PBE0 gives zinc-blende gallium antimonide a computed minimum vertical band gap of 1.216 eV. Experiment gives it a band gap of 0.8 eV (80 K, optical absorption edge).